BaSr2MgAs2O [I4mm] by hybrid DFT (HSE06) => V/N 26.7 Å³/atom
Ca8Pd [Fm-3m] by PET-OMat-S (machine-learned potential) (remark: without LO-TO splitting) => highest phonon wavenumber at q = 0 (without LO–TO splitting) 198 cm-1
C4H2N10O7 [Pc], at 6 GPa by DD-PBE0 => calculated bandgap energy 3.97 eV
tetragonal Pb3 Pd1 Sr1 [I4mm, No. 107], on the lattice of SrPdSn3 by DFT (PBEsol) (remark: doubtful) => electronic density of states near the Fermi level (within about 0.2 eV) 0.314 states/eV per atom
cubic Hf1 Hg1 Ni4 [F-43m, No. 216] by DFT-LDA => calculated bandgap energy 0.00 eV
cubic Al1 Rh1 Ru1 Ti1 [F-43m, No. 216], -2.4% biaxial strain in the (110) plane by hybrid DFT (HSE06) => total energy per atom referenced to zero strain 27.11 meV atom⁻¹, average in-plane stress (σ$_{xx}$ + σ$_{yy}$)/2 (tensile > 0) -13.19 GPa
orthorhombic Ni5 Rh7 [Pmm2, No. 25] by HSE12s => total magnetic moment per atom 0.77 μB per atom
tetragonal SrCuO$_2$, -1.2% biaxial strain in the (100) plane by vdW-DF => electronic density of states near the Fermi level (within about 0.2 eV) 0.206 states/eV per atom, average Fermi velocity 6.100 10⁵ m/s, total energy per atom referenced to zero strain 2.541 meV atom⁻¹, average in-plane stress (σ$_{xx}$ + σ$_{yy}$)/2 (tensile > 0) -2.230 GPa
Ta2Sn2S6TeSe [Cm] by PET-OMAD-S (machine-learned potential) => arithmetic mean of the Voigt and Reuss shear moduli 17.80 GPa, Hill Young's modulus E$_H$ 41.75 GPa, VRH Poisson's ratio 0.173, longitudinal wave velocity of the polycrystalline aggregate 2.787 km/s, S-wave velocity of the polycrystalline material 1.752 km/s, Debye characteristic temperature from elastic data 199.6 K
monoclinic Mo1 O8 V2 [C2/m, No. 12], at 8 GPa by hybrid DFT (HSE06) => calculated smallest valence-to-conduction band gap at the same k-point 1.990 eV
tetragonal Pd1 Ta1 [P4/nmm, No. 129], +3% biaxial strain in the (001) plane, other dimensions held by DFT (PBEsol) => calculated bandgap energy 0.00 eV
BeZn3TeS3 [R3m], Cm order with 50% unlike pairs by DFT (r2SCAN) => V/N 20.2 Å³/atom
ζ′-Au$_5$Sn, -1.5% biaxial strain in the (0001) plane by hybrid DFT (HSE06) => average in-plane stress (σ$_{xx}$ + σ$_{yy}$)/2 (tensile > 0) -2.967 GPa
beta-chromic phosphate [Cmcm, No. 63], spins alternating (110) planes by optB88-vdW => max. atomic spin moment m$_s$ 2.753 μB; vs measured: CrPO4 (Cmcm): ordered moment = 2.55 μB (for Cr, give or take 0.1, at 5 K, by neutron diffraction, on a powder)
orthorhombic Bi2 Co1 Fe1 O8 [Cmmm, No. 65], at 3 GPa by LAK => electronic density of states near the Fermi level (within about 0.4 eV) 0.240 states/eV per atom, spin polarisation near the Fermi level -46.28 %, max. atomic spin moment m$_s$ 2.706 μB
Ca2PtAu [Amm2], +2.4% uniaxial strain along [100] by DFT (r2SCAN) => lowest zone-center optical phonon frequency (negative if imaginary) 67.04 cm-1